DFT results

compound & space group & case & measured & functional & theoretical band gap [eV] \\
\hline
SnReSe4 & P2/m & at 0.5 GPa & - & r2SCAN+rVV10 & 0.0 \\
GeSi2C2Sn & Cm & +1.5% uniaxial strain along [010], other dimensions held & - & DFT-PBEsol & 0.0 \\
ReMoO$_6$ & P42$_1$2, #90 & - & - & DFT-HSE06 & 0.0 \\
SnMgO$_2$ & P4mm, #99 & - & - & HSE06@PBE & 2.3 \\
W$_4$S$_3$Se$_4$Te & P3m1, #156 & - & - & HSE06@PBE & 1.0 \\
MgCdH$_3$F & Amm2, #38 & - & - & HSE06+D3(BJ) & 3.0 \\
InAlPBi & Pm, #6 & - & - & MS2 & 0.0 \\
ordered Ge$_{1.5}$Si$_{1.5}$N$_4$ & C2, #5 & biaxial ε$_∥$ = -3%, (100) plane & - & HSE06@PBE & 4.5 \\
wurtzite AlP & P63mc & -3.6% biaxial strain in the (11-20) plane, other dimensions held & unstrained AlP (F-43m): band gap = 2.45 eV (300 K, indirect) & PBE0@PBE & 2.8 \\
BiScO3 & Pnma & - & - & AM05 & 2.8 \\
VMo4Si10 & I4/mmm & +0.8% uniaxial strain along [001] & - & DFT-PBEsol & 0.0 \\
Cs$_2$ScAgCl$_6$ & P4/mmm, #123 & P4/mmm configuration, 67% heteroatomic pairs & - & vdW-DF-C09 & 1.7 \\
K$_4$TeO$_5$ & P-1, #2 & - & - & PBE0 & 4.2 \\
lanthanum scandate (LaScO$_3$) & R-3c, #167 & at 2 GPa & LaScO3 (Pnma) at ambient pressure: band gap = 6.0 eV (onset of optical conductivity) & LAK & 4.8 \\
BAl3As4 & P-4m2 & - & - & HSE06@PBE & 1.6 \\
PtIr3Si4 & P4mm & - & - & DFT-r2SCAN & 0.0 \\